When the (0001) surface of Pb5Ta3O12F in P63/m is calculated with r2SCAN, the r2SCAN energy change on adsorption of H2 without dissociation is -0.06 eV.
We ran r2SCAN on ordered HfGe0.25Si1.75 in P-1 and found that its shear elastic modulus is 96 GPa and its tensile modulus is 233 GPa.
We ran the study of doping limits (r2SCAN, against HSE06's band edges) on Cu2SnSe2S in Cc and found that its VBM-referenced Fermi energy at the hole-doping limit is -0.41 eV, its n-type pinning energy below the CBM is -0.35 eV and its doping limit (lesser of n-type and p-type) is -0.41 eV.
We ran r2SCAN on a neutral zinc vacancy defect in zinc thiogallate in P-42m and found that its change in total cell magnetization due to one vacancy is 0.00 μB.
We ran r2SCAN on the (101) surface of NbPdB in Pnma and found that its surface energy per unit area is 2.50 J/m².
We ran RPBE on the (201) surface of Pd5Ga3 in Pbam and found that its ΔE_ads of undissociated O2 at the RPBE level is -0.66 eV.
We ran r2SCAN+rVV10 on RbCeCuTe4 in P4/nmm and found that its mass per unit volume is 6.18 g cm⁻³, its E_compound − E_competing phases is 4 meV atom⁻¹, its E_coh is 3.75 eV per atom and its DOS at the Fermi level is 0.30 per eV per atom.
We ran r2SCAN on TiTa3C4 in Pm-3m and found that its compression modulus is 323 GPa.
When the (0001) surface of ThAl2 in P6/mmm is calculated with r2SCAN, the surface energy per unit area is 1.71 J/m².
When the (110) surface of orthorhombic ruthenium diboride is calculated with RPBE, the work function φ is 5.10 eV.
When U2Ir in C2/m is calculated with r2SCAN, the site magnetic moment (max.) is 0.19 μB, the spontaneous magnetization is 0.00 T, the magnitude of the spin polarization at the Fermi level is 0.00 % and the min(E_non-FM) − E_FM is -26 meV per magnetic atom.
When wolframite-type iron(II) tungstate is calculated with r2SCAN, the V/N is 11.0 Å^3/atom. Measurements on it find a volume of 11.31 Å³/atom (diffraction).
We ran r2SCAN on BaLaGaO4 in P212121 and found that its V/N is 15.4 Å^3/atom. In experiments on it, the volume is 15.42 Å³/atom (diffraction).
When perovskite NdLuO3 is calculated with G₀W₀@r2SCAN (remark: 4f levels left out), the theoretical E_g^QP (G₀W₀) is 6.90 eV.
We ran r2SCAN+rVV10 on Ag2Te2Se in R-3m and found that its mass per unit volume is 7.07 g cm⁻³, its E_compound − E_competing phases is 70 meV atom⁻¹, its E_coh is 2.81 eV per atom and its DOS at the Fermi level is 0.48 per eV per atom.
We ran r2SCAN on Ta5Ge3 in I4/mcm and found that its adsorption energy E_ads of H at the r2SCAN level is -1.20 eV, its adsorption energy of OH calculated with the r²SCAN functional is -2.422 eV and its r2SCAN adsorption energy of H relative to that of OH is 1.22 eV.